Calculations on a NbSi₄Ti(110) slab [F222] (8.4 Å thick layer) with DFT (LDA) yield a work function of 4.4 eV.
Calculations on an ordered Ta₀.₅Nb₀.₅C(11-20) slab [P-6m2] (3.7 Å thick layer) with DFT-PBEsol yield a surface energy of 2.4 J/m².
Experimentally, Sb2Se5Sn2 (phase not stated) has a formation enthalpy of -338.6 kJ/mol (298 K, EMF). Calculations on Sb₂Se₅Sn₂ [Cm] with DFT (LDA) (remark: doubtful: it includes the strain energy of another functional's geometry) yield an energy of formation of -0.3 eV per atom.
Calculations on a CNTaTi(11-20) slab [R3m] (7.7 Å thick layer) with DFT-PBEsol yield a density of states within about 0.2 eV of the Fermi level of 0.435 states/eV per atom.
Calculations on a neutral Se-on-Sn antisite (site 2 of 4) in ordered SnS₁.₂₅Se₀.₇₅ [P3m1] (36 atoms per supercell, pure elements as reference) with DFT (LDA) (remark: doubtful: it includes the strain energy of another functional's geometry) yield a defect formation energy of 1.6 eV.
With DFT (LDA), we obtain for an ordered Hf₀.₅Zr₀.₅O₂(010) slab [P2₁/m] (3.6 Å thick layer) a theoretical band gap of 3.6 eV.
In the lab, ScAlO3 (Pnma) shows a volume of 9.30 Å³/atom (293 K, diffraction). Calculations on ScAlO3 [R3c] with r²SCAN+rVV10 yield a volume of 10 Å³ per atom.
With DFT-PBE, we obtain for a freestanding sheet of S₂Se₂SiSn (remark: doubtful: the cell and its end members may not have kept one structure) an energy of mixing from SiSSe and SnSSe as such sheets of 47.07 meV/atom.